Simulation summary

optB88-vdW predicts that Hf5S2Se6Te2 (P3m1) has a density of states within about 0.4 eV of the Fermi level of 0.210 states/eV per atom.

HSE gives CdLa2 (Cmcm) (remark: without LO-TO splitting) a top optical phonon of 107 cm-1.

TPSS predicts that IrRh₂Al₃ intermetallic (P4/mmm, No. 123) has a density of states within about 0.2 eV of the Fermi level of 0.282 states/eV per atom.

r2SCAN+D3(BJ) gives C4N6 (Cmce) (at 6 GPa) a lattice constant a of 5.701 Å, a lattice constant b of 8.254 Å, a lattice constant c of 9.120 Å, a density of 2.044 g/cm³, a mean distance to the nearest neighbour of 1.245 Å and a shortest distance from C to its first shell of neighbours of 1.146 Å. In the lab, C4N6 (Cmce) shows a = 6.675, b = 9.034, c = 9.428 Å (150 K, diffraction, on the paper's own axes).